First-principles data

Q: What does HSE06 give for Mg2ScPd2 (space group C2/m) (-0.8% uniaxial strain along [001])?
A: The volume is 17.7 Å³ per atom.

Task: estimate the SevenNet-l3i5 (machine-learned potential) result for CaO.
Answer: volume 14.2 Å³ per atom
Measurements on CaO (Fm-3m) find a volume of 13.92 Å³/atom (298 K, diffraction).

Task: estimate the LDA result for cubic Ti2RuRh (space group Fm-3m).
Answer: volume 14.0 Å³ per atom

Q: What does r²SCAN+D3(BJ) give for triclinic KB3S5 (space group P1)?
A: The volume is 20.1 Å³ per atom.

Q: What does PBEsol give for tetragonal K2AlF5 (space group P4/mmm)?
A: The volume is 16.1 Å³ per atom.
Experiment gives K2AlF5 (P4/mmm) a volume of 16.45 Å³/atom (diffraction).

Q: What does r²SCAN+SOC give for SrAg2SiS3Se (space group P1)?
A: The volume is 22.8 Å³ per atom.

Q: What does PBEsol give for hexagonal LaPtZn (space group P-6m2)?
A: The volume is 21.6 Å³ per atom.

Q: What does WC give for hexagonal TaTiC2 (space group P-6m2)?
A: The volume is 10.8 Å³ per atom.